DFT results

Formula, Symmetry, Theory, Theoretical E_gap [eV], measured
monoclinic CuLi2CsF5, C2/c, r2SCAN, 1.93, -
CaAl2Si2-type BaCd2As2, P-3m1, HSE06, 0.92, "band gap 0.73 eV (powder, photoluminescence)"
cubic CoMg3O4, Pm-3m, r2SCAN+U, 3.30, -
rhombohedral Sn3PO4Br3, R3, HSE06, 3.92, -
monoclinic CuBr2, C2/c, HSE06, 0.49, -
monoclinic Au2KP3, C2/c, HSE06, 1.28, -
monoclinic Ba2P2Se6, P2_1/c, HSE06, 3.13, -
orthorhombic TaLu3O7, Amm2, HSE06, 4.85, -